Relaxed structures from a DFT study of β-Ga2O3 (C2/m) with As on 8.33% of the Ga sites (3.2×10²¹ cm⁻³); periodic array of neutral dopants, site beside 6 O, at the undoped r2SCAN lattice

They can include metastable forms, forms that only their symmetry keeps from distorting, and reference structures, such as a clean host or a free molecule. Many lattices were held, and may come from another functional.

A doped cell (1 As, 11 Ga and 18 O atoms), relaxed in r2SCAN on the undoped crystal's lattice:
30
Lattice="-1.3886 0 5.6408 6.1282 4.5596 0.0024 -6.1282 4.5596 -0.0024" pbc="T T T"
O 1.913 3.04 0.282
O -4.104 4.55 0.363
O 2.025 6.089 0.365
Ga -2.195 1.551 1
Ga -2.195 4.529 1
As -2.148 7.599 1.11
O -0.304 1.506 1.386
O -0.304 4.573 1.386
O -0.238 7.599 1.531
Ga 0.673 3.04 1.66
Ga -5.384 4.584 1.686
Ga 0.744 6.055 1.689
O -2.567 3.04 2.193
O 3.572 4.561 2.224
O -2.556 6.078 2.221
O 1.239 3.04 3.413
O -4.981 4.55 3.455
O 1.147 6.089 3.457
Ga -2.088 3.04 3.97
Ga 4.059 4.589 4.007
Ga -2.069 6.05 4.004
O -1.063 1.536 4.225
O -1.063 4.544 4.225
O -1.141 7.599 4.342
Ga 0.829 1.529 4.588
Ga 0.829 4.551 4.588
Ga 0.797 7.599 4.603
O 2.688 4.775 5.199
O -3.44 5.864 5.197
O -3.419 3.04 5.278

A doped cell (1 As, 11 Ga and 18 O atoms), relaxed in r2SCAN on the undoped crystal's lattice:
30
Lattice="-1.3886 0 5.6408 6.1282 4.5596 0.0024 -6.1282 4.5596 -0.0024" pbc="T T T"
O 2.368 3.04 0.058
O -4.12 4.57 0.365
O 2.008 6.069 0.367
Ga -2.162 7.599 1.031
Ga -2.274 1.508 1.065
Ga -2.274 4.572 1.065
O -0.285 7.599 1.369
As 0.602 3.04 1.543
O -0.428 1.478 1.64
O -0.428 4.601 1.64
Ga -5.429 4.559 1.679
Ga 0.7 6.08 1.681
O 3.528 4.533 2.214
O -2.6 6.106 2.211
O -2.612 3.04 2.251
O 1.099 3.04 3.247
O -4.938 4.544 3.444
O 1.19 6.095 3.447
Ga -2.08 3.04 4.018
Ga 4.102 4.591 3.962
Ga -2.026 6.048 3.96
O -1.069 7.599 4.246
O -1.054 1.545 4.37
O -1.054 4.535 4.37
Ga 0.892 1.523 4.551
Ga 0.892 4.557 4.551
Ga 0.822 7.599 4.616
O -3.427 3.04 5.338
O 2.792 4.678 5.267
O -3.336 5.961 5.265
